* triclinic C6H10Cl4N4Pt (P-1), at a pressure of 0.5 GPa: HSE06+D3 theoretical minimum direct energy gap 3.997 eV
* Co3Ru2Cu2 (C2/m): DFT-HSE06 theoretical band gap Eg 0.0 eV
* orthorhombic ZrHf3N4O2 (Amm2): DFT-r2SCAN enthalpy of formation -2.5 eV/atom
* tetragonal Al2In3Sc2N7 (I4mm): DFT (LDA) (remark: doubtful: it includes the strain energy of another functional's geometry) enthalpy of formation -1.2 eV/atom
* tetragonal RhMn3 (P-4m2): TASK theoretical band gap Eg 0.0 eV
* Hf2CS MAX phase (P63/mmc): DFT-HSE06 theoretical band gap Eg 0.0 eV
* monoclinic HfCl4 (P2/c), (001) biaxial strain, ε∥ = +2%, ε⊥ = 0: rev-vdW-DF2 (remark: doubtful) hole conductivity effective mass (directional harmonic mean) 1.828 m_0
* orthorhombic Sn4Ge3Si3 (Imm2), biaxially strained by -4.5% in the (001) plane: DFT (LDA) V/N 24 Å3/atom
* AlB2-type NbB2 (P6/mmm), +1.2% biaxial strain in the (10-10) plane: PBEsol+DMFT highest long-lived on-site d-electron moment in the paramagnetic (PM) phase 0.000 μ_B, instantaneous d-shell moment (maximum over sites) 1.679 μ_B, mass enhancement m*/m 1.067
* trigonal Co4W3Ta2 (P-3m1), in the Ta2W3Mo4 lattice: DFT-HSE06 density of states within about 0.2 eV of the Fermi energy 0.367 states/eV per atom, spin polarisation in the vicinity of the Fermi level 30.45 %, maximum site-projected spin moment 2.055 μ_B
* orthorhombic PVO4 (Cmcm), moments alternating up-down-up-down: DFT (LDA) maximum site-projected spin moment 1.729 μ_B, energy relative to the ferromagnetically initialized solution -17.05 meV per V atom; vs experiment: PVO4 (Cmcm): ordered moment 0.8 μB (for V, at 2 K, by neutron diffraction, on a powder)
* rhombohedral LaFCl2 (R3m): DD-RSH-CAM theoretical minimum direct energy gap 7.796 eV
* tetragonal CuPdSrAsSb (P4/nmm): MACE-MPA-0 (machine-learned potential) min. optical phonon freq. at Γ (imag. as negative) 37.26 cm^-1
* trigonal AlGa4InN6 (P3), -1.5% axial strain in the [0001] direction: DFT-PBEsol energy at which optical absorption first reaches 10 per micrometre 3.434 eV, reflectance (589 nm) 21.29 %, refractive index at a wavelength of 589 nm 2.683, extinction coefficient at 589 nm 0.265, refractive index at a wavelength of 193 nm 2.621, extinction coefficient at 193 nm 1.428
* B1 AgCl: DFT-PBEsol mass per unit volume 5.897 g/cm³, mean nearest-neighbor separation 2.722 Å, unit-cell parameter a 5.445 Å, ⟨d⟩ from the Ag site to its 6 NNs 2.722 Å; vs experiment: density 5.56 g/cm³ (single crystal, 293 K), a = 5.54 Å (sodium chloride structure, 298 K)
* tetragonal Co4Mn2SiGe (P4/mmm): DFT-HSE06 C13 124.3 GPa, C33 272.8 GPa, C44 129.6 GPa, maximum site-projected spin moment 3.609 μ_B, VRH Poisson's ratio 0.253, longitudinal sound speed in the polycrystalline material 6.163 km s⁻¹
* cubic Rh4Ti4Sb3As (P-43m): DFT-r2SCAN energy at which optical absorption first reaches 10 per micrometre 1.917 eV, reflectance (589 nm) 57.70 %, refractive index at a wavelength of 589 nm 6.758, extinction coefficient at 589 nm 1.927, refractive index at a wavelength of 193 nm 1.576, extinction coefficient at 193 nm 2.342
* orthorhombic Al2GaInCu4S8 (Amm2), +1% axial strain in the [100] direction: DFT-r2SCAN average electron effective mass 0.22 m_0
* tetragonal NiPt4Fe4 (I4/mmm): DFT-HSE06 density of states within about 0.2 eV of the Fermi energy 0.403 states/eV per atom, spin polarisation in the vicinity of the Fermi level -45.51 %, maximum site-projected spin moment 3.411 μ_B
* rhombohedral TaAl2NaO6 (R-3): BEEF-vdW V/N 11 Å3/atom
* FeCo4Pt (F-43m), on the lattice of NbCo4Pt: DFT-PBEsol C44 79.03 GPa, maximum site-projected spin moment 2.922 μ_B, VRH Poisson's ratio 0.331, longitudinal sound speed in the polycrystalline material 5.070 km s⁻¹, polycrystalline transverse sound velocity 2.548 km s⁻¹, θD from elastic constants 371.0 K
* La3Ru2NiSn3 (P-62m): DFT-PBEsol min. optical phonon freq. at Γ (imag. as negative) 65.84 cm^-1
* NbW3S3Se5 (P3m1), at 2 GPa: GFN1-xTB (tight binding) density of states within about 0.4 eV of the Fermi energy 0.351 states/eV per atom
* monoclinic SnGe5 (P21/m): GFN1-xTB (tight binding) V/N 26 Å3/atom